Calculated properties

LiCr₃O₈ (Pnnm, orthorhombic) was studied in hybrid DFT (HSE06), where its calculated Eg (direct) equals 3.32 eV, its ρ equals 3.37 g/cm³ and its energy above the convex hull of competing phases equals 55 meV atom⁻¹.
Within hybrid DFT (HSE06), CaBi4O9 (P2/c) is found to have a calculated Eg (direct) of 2.37 eV.
InAsSe (P3m1, trigonal) was studied in hybrid DFT (HSE06), where its calculated Eg (direct) equals 0.16 eV and its calculated SOC-corrected band gap equals 0.14 eV.
Within HSE06+D3, ordered AgIn₀.₅Al₀.₅Se₂ (I-4, tetragonal) is found to have a calculated Eg (direct) of 1.70 eV, a calculated SOC-corrected band gap of 1.64 eV, a ρ of 5.53 g/cm³ and an energy above the convex hull of competing phases of 0 meV atom⁻¹.
Within hybrid DFT (HSE06), NaTlBaO₃ (C2/c, monoclinic) is found to have a calculated Eg (direct) of 2.40 eV.
Within hybrid DFT (HSE06), HgAl2O4 (Fd-3m) is found to have a calculated Eg (direct) of 2.92 eV and a calculated SOC-corrected band gap of 2.84 eV.
xenotime-type holmium arsenate was studied in hybrid DFT (HSE06) (remark: 4f levels left out), where its calculated Eg (direct) equals 6.07 eV.
CuAu-ordered InAlAs2 (P-4m2) was studied in hybrid DFT (HSE06), where its calculated Eg (direct) equals 1.53 eV and its calculated SOC-corrected band gap equals 1.42 eV.
Within hybrid DFT (HSE06), Sc₃Ge₆N₁₁ (P4bm, tetragonal) is found to have a calculated Eg (direct) of 3.76 eV.
Mg₂ZnSe₂S (Cmc2₁, orthorhombic) was studied in r2SCANh, where its calculated Eg (direct) equals 3.71 eV, its calculated SOC-corrected band gap equals 3.64 eV, its ρ equals 3.53 g/cm³ and its energy above the convex hull of competing phases equals 30 meV atom⁻¹.
Within hybrid DFT (HSE06), InSbTe₃ (R3m, rhombohedral) is found to have a calculated Eg (direct) of 0.69 eV.
Within hybrid DFT (HSE06), CsYCdSe₃ (Cmcm, orthorhombic) is found to have a calculated Eg (direct) of 3.14 eV. Experiment gives it an optical gap of 2.54 eV (for light along the 11.1 Å axis, at an unstated temperature, by optical absorption, on a single crystal).
ZnMnTe₂ (R3m, rhombohedral) was studied in hybrid DFT (HSE06), where its calculated Eg (direct) equals 2.32 eV. Measurements on ZnMnTe2 (alloy, F-43m) find an optical gap of 2.0 eV (UV-vis-NIR absorption edge).
spinel CdRh₂O₄ was studied in hybrid DFT (HSE06), where its calculated Eg (direct) equals 2.75 eV.
ordered Ba₀.₂Sr₀.₈O (I4/m, tetragonal) was studied in hybrid DFT (HSE06), where its calculated Eg (direct) equals 4.08 eV.
La₆WO₁₂ (R-3, rhombohedral) was studied in hybrid DFT (HSE06), where its calculated Eg (direct) equals 4.63 eV.